r2SCAN gives Se-site Bi (BiSe) (site 1 of 2) in a sheet of Zr3S2Se4 (on 1 of 12 sublattice sites) a lattice constant a of 3.763 Å, a unit-cell edge length b of 19.58 Å, a vertical height h between the lowest and highest atoms of 3.659 Å, a mean dopant–neighbour distance over the 3 closest atoms of 3.073 Å and an areal strain based on area per atom of -0.448 %. r²SCAN0 predicts that monoclinic Al3GaC3 in Pm, no. 6 has a median of the optical transition energies of 7.668 eV. SevenNet-0 (machine-learned potential) gives orthorhombic HfGaTl2 in Fmmm, no. 69 an atomic volume of 22.5 Å³/atom. PBEsol gives monoclinic Pt5Cu7 in C2/m, no. 12 a lowest zone-center optical phonon frequency (negative if imaginary) of 74.51 cm⁻¹. LDA gives rhombohedral InMn2GaO6 in R3, no. 146 a maximum spin magnetic moment on a single atom of 4.452 μ_B. PBEsol gives tetragonal FeCo2Pt5Ni2 in P4/mmm, no. 123 a near-Fermi-level density of states (DOS, window half-width ≈ 0.4 eV) of 1.205 states/eV per atom, a spin polarization near the Fermi level of -41.68 % and a maximum spin magnetic moment on a single atom of 2.890 μ_B. optB88-vdW predicts that trigonal Pt5SSe4Te5 in P3m1, no. 156 has a near-Fermi-level density of states (DOS, window half-width ≈ 0.4 eV) of 0.372 states/eV per atom. PBEsol gives a neutral Pd vacancy defect (VPd) in cubic PtPd6Cu in Fm-3m, no. 225 (32-atom supercell, referenced to the pure elements) (remark: doubtful) a formation energy of 1.38 eV. PET-OMat-S (machine-learned potential) predicts that the (010) surface of Sc2CuGa2 in C2/m (6.2 Å film) has an E_surf of 1.40 J m-2. HSE06 predicts that S-site N (NS) (site 2 of 4) in monoclinic SrB2S4 in Cc, no. 9 (on 1 of 24 sublattice sites) has a computed widest band gap in the vicinity of the Fermi level of 2.032 eV, a computed gap between the highest occupied and lowest unoccupied levels of 2.032 eV and a net spin magnetisation per cell of 1 μ_B. r²SCAN+rVV10 gives the (001) orthorhombic MgZrRh surface in Pnma, no. 62 (slab thickness = 4.1 Å) a near-Fermi-level density of states (DOS, window half-width ≈ 0.2 eV) of 0.818 states/eV per atom. HSE12 gives trigonal NbWMoS6 in P3m1, no. 156 a near-Fermi-level density of states (DOS, window half-width ≈ 0.4 eV) of 0.203 states/eV per atom. HSE06 gives monoclinic Si3GeC4 in Cm, no. 8 a density of 3.990 g/cm³, a mean nearest-neighbor separation of 1.890 Å, a lattice constant a of 21.08 Å, a unit-cell edge length b of 3.109 Å, a c-axis lattice parameter of 5.385 Å and an angle β between the conventional lattice vectors a and c of 104.8 °. PBEsol gives a neutral K vacancy defect (VK) in rhombohedral KNa2AsI6 in R3, no. 146 (40-atom supercell, referenced to the pure elements) a formation energy of 3.75 eV. MACE-MPA-0 (machine-learned potential) gives tetragonal In2SbTe in P4/mmm, no. 123 an atomic volume of 29.6 Å³/atom. HSEsol predicts that the (110) tetragonal W3Cr2 surface in P4/mmm, no. 123 (slab thickness = 8.6 Å) has a computed energy band gap of 0.00 eV. PBEsol gives tetragonal LaIrGa3 in I4mm, no. 107 an atomic volume of 19.6 Å³/atom. r2SCAN predicts that the (100) surface of V4Al3 in I4/mmm (6.2 Å film) has a computed energy band gap of 0.00 eV. PBEsol gives the (0001) surface of Ca2Ag6Zn in P-3m1 (12.1 Å film) an E_surf of 0.80 J m-2. r2SCAN gives a neutral N vacancy defect (VN) in rhombohedral Zr3TaC2N2 in R-3m, no. 166 (32-atom supercell, referenced to the pure elements) a formation energy of 3.38 eV. PET-OMat-S (machine-learned potential) gives trigonal Co5Cu2 in P3m1, no. 156 an incompressibility of 166 GPa. r²SCAN+D3(BJ) gives O-site S (SO) (next to 1 Ge and 2 Zr) in orthorhombic Zr2TiGeO8 in Cmmm, no. 65 (on 1 of 32 sublattice sites) (remark: doubtful: it includes the strain energy of another functional's geometry) a substitution energy E_sub of 4.63 eV. AM05 predicts that P-site Cl (ClP) (next to 6 Cr and 3 Nb) in trigonal NbCrP in P31m, no. 157 (on 1 of 9 sublattice sites) has a near-Fermi-level density of states (DOS, window half-width ≈ 0.4 eV) of 0.840 states/eV per atom, a net spin magnetisation per cell of 0.002 μ_B and a maximum spin magnetic moment on a single atom of 0.001 μ_B. LDA predicts that S substituting for Te in Sc4CuTe in P21/m (1 in 4) (remark: doubtful: it includes the strain energy of another functional's geometry) has a substitution energy E_sub of -0.98 eV. OFR2 predicts that tetragonal Hf2CrIn in P4/mmm, no. 123 has a near-Fermi-level density of states (DOS, window half-width ≈ 0.4 eV) of 0.698 states/eV per atom. PBEsol gives a (100) slab of tetragonal Bi2CuO4 (copper bismuth oxide) in I4/mmm, no. 139 (slab thickness = 7.8 Å) a vacuum work function of 5.05 eV. When Bi2CuO4 (P4/ncc) is measured, the work function is 5.79 eV (film, UPS secondary-electron cutoff). PBEsol gives rhombohedral SnGe4Se4Te in R3m, no. 160 a ΔE_f of -0.24 eV atom⁻¹. r2SCAN predicts that the (110) tetragonal Au3Cu2 surface in I4/mmm, no. 139 (slab thickness = 8.0 Å) has a vacuum work function of 4.97 eV. r²SCAN+D3(BJ) predicts that a 2D sheet of monoclinic NbW2Mo2S10 in Cm, no. 8 (2 monolayers) has an energy of cleavage of 0.51 J m-2. HISS gives the (001) tetragonal HoAu2 surface in I4/mmm, no. 139 (slab thickness = 4.5 Å) a vacuum work function of 4.37 eV. PBEsol gives a neutral Sr-on-Ca antisite (SrCa) in tetragonal Sr2CaSbBr3 in P4/mmm, no. 123 (28-atom supercell, referenced to the pure elements) a formation energy of -0.23 eV. HSE06 predicts that Ti-site Pb (PbTi) in hexagonal Ti2AlN in P63/mmc, no. 194 (on 1 of 16 sublattice sites) has a near-Fermi-level density of states (DOS, window half-width ≈ 0.4 eV) of 0.322 states/eV per atom.